Relaxed structures from a DFT study of interstitial B in BeO (P63mc)

They can include metastable forms, forms that only their symmetry keeps from distorting, and reference structures, such as a clean host or a free molecule. Many lattices were held, and may come from another functional.

A supercell with the defect (1 B, 36 Be and 36 O atoms, charge +3), relaxed in r2SCAN:
73
Lattice="8.0785 0 0 4.0393 6.9962 0 0 0 8.7474" pbc="T T T"
Be 8.093 1.533 0.006
Be 5.418 1.573 0.008
Be 6.729 3.856 0.036
Be 9.428 3.881 0
Be 6.398 6.673 0.681
O 4.038 3.895 1.649
O 7.964 6.247 1.591
O 10.764 6.214 1.647
O 2.573 1.45 1.676
O 5.383 1.548 1.658
O 8.19 1.484 1.724
O 6.734 3.883 1.684
O 9.418 3.891 1.65
O 5.406 6.35 1.821
Be 4.07 0.786 2.234
Be 6.706 0.752 2.217
Be 5.375 3.104 2.21
Be 8.093 3.13 2.224
Be 2.676 3.172 2.202
Be 3.998 5.438 2.204
Be 9.438 5.427 2.184
B 1.304 0.805 2.288
Be 6.763 5.347 2.349
O 1.336 0.801 3.767
O 4.036 0.78 3.838
O 6.726 0.785 3.838
O 2.685 3.114 3.815
O 5.384 3.11 3.846
O 8.07 3.115 3.847
O 9.403 5.451 3.81
O 6.726 5.44 3.92
O 4.035 5.45 3.853
Be 2.736 1.592 4.36
Be 5.392 1.562 4.387
Be 8.028 1.587 4.381
Be 4.043 3.87 4.357
Be 6.727 3.852 4.408
Be 9.418 3.891 4.374
Be 5.366 6.187 4.367
Be 8.103 6.23 4.389
Be 10.749 6.228 4.356
O 2.701 1.557 6
O 5.395 1.555 6.037
O 8.092 1.552 6.023
O 4.033 3.857 5.996
O 9.424 3.884 6.022
O 8.095 6.226 6.036
O 10.745 6.224 5.993
O 6.742 3.879 6.055
O 5.38 6.218 6.131
Be 4.059 0.793 6.535
Be 1.362 0.873 6.47
Be 2.686 3.121 6.531
Be 3.885 5.354 6.463
Be 6.819 5.406 6.456
Be 9.434 5.432 6.534
Be 6.726 0.779 6.56
Be 5.383 3.102 6.569
Be 8.086 3.11 6.577
Be 5.276 6.157 7.812
O 3.986 5.409 8.128
O 1.41 0.72 8.237
O 4.036 0.787 8.226
O 6.76 0.779 8.23
O 2.694 3.124 8.204
O 5.393 3.124 8.225
O 8.083 3.093 8.246
O 9.457 5.428 8.194
O 6.702 5.516 8.265
Be 2.733 1.652 8.656
Be 4.056 3.892 8.743
Be 8.242 6.223 8.66
Be 10.797 6.22 8.742

A supercell with the defect (1 B, 96 Be and 96 O atoms, charge +3), relaxed in r2SCAN:
193
Lattice="10.7714 0 0 5.3857 9.3283 0 0 0 13.1211" pbc="T T T"
Be 10.779 1.535 0.004
Be 5.42 1.58 0.007
Be 8.088 1.56 0.002
Be 4.059 3.906 0
Be 6.74 3.885 0.003
Be 9.425 3.876 0.006
Be 12.111 3.903 0.004
Be 8.068 6.186 0.033
Be 10.781 6.199 0
Be 7.737 9.014 0.672
O 5.396 6.244 1.647
O 14.816 8.548 1.649
O 9.308 8.585 1.585
O 12.1 8.552 1.648
O 2.573 1.452 1.673
O 5.361 1.55 1.656
O 8.099 1.548 1.656
O 10.884 1.486 1.721
O 4.027 3.873 1.652
O 6.731 3.887 1.656
O 9.44 3.87 1.659
O 12.118 3.888 1.659
O 8.068 6.231 1.677
O 10.76 6.227 1.653
O 13.462 6.22 1.65
O 6.753 8.689 1.817
Be 9.395 0.744 2.223
Be 4.072 0.785 2.242
Be 6.737 0.778 2.198
Be 5.388 3.117 2.202
Be 8.079 3.107 2.203
Be 2.682 3.183 2.22
Be 10.782 3.151 2.225
Be 6.719 5.429 2.21
Be 9.433 5.424 2.208
Be 4.036 5.451 2.193
Be 12.121 5.456 2.198
Be 10.811 7.745 2.202
Be 5.342 7.762 2.213
Be 13.458 7.766 2.194
B 1.304 0.81 2.291
Be 8.116 7.678 2.342
O 1.34 0.809 3.756
O 4.033 0.775 3.841
O 6.729 0.781 3.835
O 9.424 0.777 3.845
O 2.692 3.111 3.832
O 5.384 3.11 3.839
O 8.078 3.11 3.843
O 10.769 3.116 3.846
O 4.04 5.445 3.833
O 6.73 5.443 3.849
O 9.421 5.44 3.845
O 12.113 5.446 3.836
O 5.386 7.778 3.845
O 10.755 7.782 3.821
O 13.461 7.778 3.834
O 8.087 7.764 3.896
Be 2.727 1.589 4.396
Be 5.4 1.565 4.39
Be 8.066 1.561 4.387
Be 10.721 1.589 4.4
Be 4.05 3.898 4.384
Be 6.731 3.883 4.387
Be 9.413 3.89 4.392
Be 12.113 3.902 4.394
Be 5.38 6.209 4.39
Be 8.078 6.185 4.42
Be 10.768 6.216 4.386
Be 13.461 6.221 4.38
Be 6.72 8.511 4.405
Be 14.797 8.548 4.394
Be 9.44 8.552 4.418
Be 12.118 8.556 4.38
O 2.684 1.552 6.015
O 5.383 1.555 6.025
O 8.077 1.555 6.026
O 10.777 1.553 6.019
O 4.037 3.886 6.021
O 6.731 3.886 6.029
O 9.424 3.886 6.031
O 12.116 3.889 6.026
O 5.384 6.221 6.031
O 8.077 6.217 6.047
O 10.768 6.221 6.025
O 13.461 6.219 6.02
O 6.729 8.561 6.026
O 9.425 8.553 6.042
O 12.113 8.551 6.02
O 14.808 8.55 6.03
Be 1.343 0.786 6.561
Be 4.047 0.782 6.562
Be 6.733 0.778 6.562
Be 9.415 0.778 6.559
Be 2.692 3.122 6.558
Be 5.387 3.112 6.562
Be 8.077 3.11 6.568
Be 10.77 3.119 6.564
Be 4.031 5.441 6.556
Be 6.728 5.433 6.566
Be 9.43 5.437 6.57
Be 12.118 5.446 6.561
Be 5.372 7.768 6.557
Be 8.084 7.769 6.563
Be 10.78 7.77 6.565
Be 13.456 7.769 6.555
O 1.348 0.77 8.234
O 4.042 0.782 8.212
O 6.734 0.779 8.213
O 9.426 0.782 8.208
O 2.692 3.109 8.207
O 5.387 3.11 8.214
O 8.081 3.11 8.22
O 10.772 3.107 8.214
O 4.034 5.438 8.203
O 6.734 5.437 8.215
O 9.426 5.44 8.22
O 12.116 5.44 8.212
O 5.388 7.775 8.226
O 8.071 7.779 8.238
O 10.771 7.773 8.214
O 13.459 7.771 8.203
Be 2.71 1.569 8.714
Be 5.398 1.562 8.736
Be 8.076 1.559 8.743
Be 10.754 1.565 8.726
Be 4.043 3.888 8.732
Be 6.735 3.88 8.745
Be 9.424 3.884 8.747
Be 12.115 3.891 8.736
Be 5.379 6.192 8.717
Be 8.079 6.197 8.727
Be 10.774 6.213 8.739
Be 13.46 6.216 8.736
Be 6.721 8.544 8.668
Be 9.444 8.559 8.715
Be 12.121 8.554 8.733
Be 14.786 8.559 8.715
O 2.708 1.567 10.394
O 5.392 1.556 10.403
O 8.086 1.555 10.408
O 10.777 1.555 10.405
O 4.041 3.882 10.395
O 6.738 3.886 10.406
O 9.432 3.885 10.414
O 12.116 3.884 10.402
O 5.373 6.185 10.372
O 8.084 6.219 10.407
O 10.771 6.215 10.401
O 13.461 6.216 10.401
O 9.441 8.557 10.4
O 12.118 8.555 10.393
O 14.778 8.556 10.371
O 6.725 8.544 10.528
Be 1.364 0.867 10.801
Be 5.224 7.678 10.833
Be 8.164 7.736 10.801
Be 4.065 0.794 10.893
Be 6.742 0.781 10.927
Be 9.415 0.78 10.925
Be 2.7 3.146 10.9
Be 5.394 3.114 10.927
Be 8.082 3.109 10.935
Be 10.771 3.121 10.934
Be 4.023 5.42 10.924
Be 6.73 5.426 10.927
Be 9.438 5.429 10.935
Be 12.119 5.44 10.926
Be 10.81 7.758 10.896
Be 13.44 7.769 10.922
Be 6.615 8.486 12.179
O 5.324 7.737 12.502
O 1.414 0.713 12.624
O 4.033 0.783 12.596
O 6.739 0.78 12.594
O 9.458 0.773 12.601
O 2.696 3.133 12.581
O 5.39 3.113 12.591
O 8.087 3.109 12.596
O 10.79 3.076 12.612
O 4.041 5.437 12.587
O 12.115 5.435 12.589
O 6.738 5.457 12.589
O 9.418 5.453 12.602
O 8.048 7.85 12.643
O 10.811 7.759 12.566
O 13.467 7.776 12.584
Be 2.731 1.66 13.022
Be 9.589 8.552 13.036
Be 5.381 6.205 13.117
Be 13.464 6.217 13.118
Be 14.798 8.546 13.117
Be 12.153 8.556 13.118

A supercell with the defect (1 B, 36 Be and 36 O atoms, charge +3), relaxed in HSE06 with r2SCAN's correction to the forces for the k-mesh:
73
Lattice="8.0527 0 0 4.0263 6.9738 0 0 0 8.7199" pbc="T T T"
Be 8.067 1.529 0.008
Be 5.4 1.567 0.007
Be 6.708 3.845 0.035
Be 6.395 6.667 0.687
O 4.025 3.882 1.643
O 9.387 3.878 1.643
O 7.937 6.227 1.583
O 10.728 6.194 1.64
O 2.562 1.438 1.667
O 5.365 1.542 1.651
O 8.164 1.478 1.718
O 6.712 3.87 1.678
O 5.389 6.33 1.816
Be 6.686 0.749 2.208
Be 4.056 0.783 2.226
Be 5.358 3.093 2.203
Be 8.066 3.118 2.216
Be 2.668 3.163 2.194
Be 3.986 5.42 2.198
Be 9.406 5.41 2.176
B 1.299 0.799 2.28
Be 6.735 5.332 2.339
O 1.332 0.798 3.755
O 4.022 0.777 3.826
O 6.704 0.782 3.826
O 2.676 3.104 3.802
O 5.367 3.1 3.833
O 8.044 3.105 3.834
O 4.022 5.433 3.841
O 9.372 5.433 3.797
O 6.705 5.423 3.909
Be 2.724 1.585 4.347
Be 4.029 3.858 4.343
Be 10.714 6.208 4.342
Be 5.374 1.557 4.373
Be 8.004 1.581 4.367
Be 6.705 3.841 4.394
Be 9.387 3.879 4.36
Be 5.348 6.17 4.357
Be 8.076 6.209 4.376
O 8.065 1.547 6.004
O 2.692 1.552 5.982
O 5.378 1.55 6.018
O 4.021 3.844 5.977
O 6.721 3.866 6.036
O 9.394 3.871 6.002
O 8.07 6.207 6.017
O 10.712 6.205 5.974
O 5.363 6.199 6.114
Be 3.878 5.34 6.447
Be 6.796 5.389 6.441
Be 4.045 0.791 6.515
Be 6.705 0.776 6.539
Be 1.357 0.869 6.456
Be 2.678 3.112 6.51
Be 5.366 3.092 6.548
Be 9.405 5.414 6.513
Be 8.06 3.099 6.555
Be 5.265 6.139 7.794
O 3.975 5.392 8.104
O 1.404 0.721 8.209
O 4.02 0.783 8.201
O 6.737 0.776 8.204
O 2.686 3.116 8.176
O 5.375 3.113 8.199
O 8.057 3.083 8.219
O 9.429 5.409 8.166
O 6.685 5.498 8.239
Be 2.722 1.647 8.628
Be 8.211 6.199 8.629
Be 4.043 3.879 8.715
Be 9.398 3.868 8.718
Be 10.761 6.2 8.713

A supercell with the defect (1 B, 36 Be and 36 O atoms, charge +3), relaxed in PBEsol with r2SCAN's correction to the forces for the k-mesh:
73
Lattice="8.0834 0 0 4.0417 7.0004 0 0 0 8.7516" pbc="T T T"
Be 8.098 1.535 0.008
Be 5.42 1.573 0.007
Be 6.734 3.861 0.034
Be 6.433 6.705 0.694
O 4.041 3.895 1.648
O 9.422 3.891 1.647
O 7.97 6.249 1.59
O 10.769 6.218 1.646
O 2.573 1.441 1.671
O 5.386 1.549 1.656
O 8.194 1.483 1.723
O 6.737 3.884 1.682
O 5.408 6.352 1.821
Be 4.074 0.787 2.236
Be 6.711 0.753 2.215
Be 5.378 3.105 2.211
Be 8.096 3.129 2.223
Be 2.678 3.173 2.2
Be 4.001 5.441 2.205
Be 9.437 5.432 2.182
B 1.301 0.799 2.29
Be 6.757 5.352 2.348
O 1.336 0.801 3.771
O 4.037 0.78 3.841
O 6.729 0.785 3.839
O 2.685 3.115 3.815
O 5.387 3.111 3.847
O 8.074 3.117 3.848
O 9.407 5.453 3.81
O 6.73 5.444 3.927
O 4.037 5.453 3.855
Be 2.734 1.591 4.364
Be 5.395 1.562 4.39
Be 8.035 1.587 4.384
Be 4.044 3.873 4.358
Be 6.731 3.855 4.411
Be 9.423 3.894 4.374
Be 5.368 6.194 4.38
Be 8.106 6.232 4.394
Be 10.755 6.231 4.356
O 2.703 1.558 6.004
O 5.398 1.556 6.041
O 8.095 1.553 6.026
O 4.038 3.858 5.998
O 9.43 3.885 6.022
O 8.102 6.232 6.041
O 10.752 6.23 5.995
O 6.746 3.88 6.059
O 5.382 6.222 6.135
Be 4.059 0.794 6.539
Be 1.362 0.873 6.484
Be 2.689 3.124 6.533
Be 3.895 5.362 6.469
Be 6.822 5.409 6.469
Be 9.442 5.434 6.535
Be 6.731 0.779 6.563
Be 5.386 3.104 6.572
Be 8.09 3.111 6.579
Be 5.286 6.163 7.83
O 3.988 5.412 8.135
O 1.408 0.729 8.238
O 4.034 0.786 8.232
O 6.762 0.779 8.233
O 2.696 3.132 8.204
O 5.395 3.125 8.228
O 8.088 3.095 8.248
O 9.469 5.428 8.194
O 6.715 5.517 8.267
Be 2.731 1.656 8.659
Be 4.058 3.894 8.747
Be 9.434 3.883 8.749
Be 8.244 6.219 8.656
Be 10.802 6.223 8.746
